Simulation summary

Crystal & Space group & Case & Functional & Remark & Result & experimental value \\
\hline
Sc2ZrAs2Se2 & Pmmm, orthorhombic & neutral Sc antisite on the Se site (Sc_Se) (next to 2 Sc and 2 Zr), 28-atom cell, from the pure elements & MACE-MPA-0 (machine-learned potential) & - & formation enthalpy -1.0 eV & - \\
tantalum disulfide & R-3m, rhombohedral & two-dimensional structure, 5 layers & vdW-DF2 & - & cleaving energy 0.3 J m⁻² & - \\
InGaSSe & R3m, rhombohedral & two-dimensional structure, 1 layer & PET-OMAD-S (machine-learned potential) & doubtful: it includes the strain energy of another functional's geometry & ΔH_f -0.5 eV atom⁻¹ & - \\
CoNiAl2 & P2/m, monoclinic & substitutional Cu impurity at the Ni site (Cu_Ni), 25% Cu & PBE & - & lattice constant a 4.225 Å; unit-cell parameter b 2.726 Å; c 4.716 Å; doped-site bond distance d_avg, averaged over the 12 nearest neighbours 2.636 Å; relative change in volume per atom 0.870 % & - \\
Hf2Al3 & Fdd2, orthorhombic & - & PBEsol & - & electronic DOS in a window of about ±0.4 eV centered on the Fermi energy 0.516 states/eV per atom & - \\
GeZrO4 & Cmmm, orthorhombic & - & rigid-ion Morse (force field) & - & atomic volume 11 Å³/atom & GeZrO4 (I41/a): volume = 10.41 Å³/atom (diffraction) \\
InGa2Al2As5 (100) & I-4m2, tetragonal & 4.1 Å film & revPBE+D3(BJ) & - & ionization potential 5.0 eV & - \\
SnSiO4 & I41md, tetragonal & - & r2SCAN & - & ΔH_f -2.2 eV atom⁻¹ & - \\
CdZnSeTe & R3m, rhombohedral & - & GLLB-SC & - & theoretical lowest direct bandgap 1.507 eV & - \\
CuPt-type InGaAs2 (11-20) & - & 8.4 Å film & PBEsol & - & theoretical lowest direct bandgap 0.920 eV & bulk Ga0.5In0.5As (alloy, F-43m): band gap = 0.81 eV \\
In4Ga2P3As3 & Cm, monoclinic & neutral P antisite on the Ga site (P_Ga) (next to 1 As and 3 P), 36-atom cell, from the pure elements & PBEsol & - & formation enthalpy 2.2 eV & - \\
Ga3Al3P4Sb2 & Pmm2, orthorhombic & - & PBEsol & doubtful & static dielectric constant ε_0 13 & - \\
Bi2Te2S & R-3m & sheet, 1 layer & PET-OMAD-S+D3(BJ) (machine-learned potential) & without LO-TO splitting & top zone-centre optical mode 261 cm⁻¹ & - \\
AlSb & F-43m & (110) surface, 8.7 Å film & PBEsol & - & surface formation energy 0.6 J m⁻² & - \\
RuCS & Pmn21 & (100) surface, 4.3 Å film & PBE & - & work function 4.6 eV & - \\
Zn2SSe & R3m & (11-20) surface, 7.8 Å film & PBE & - & ionization potential 5.8 eV & - \\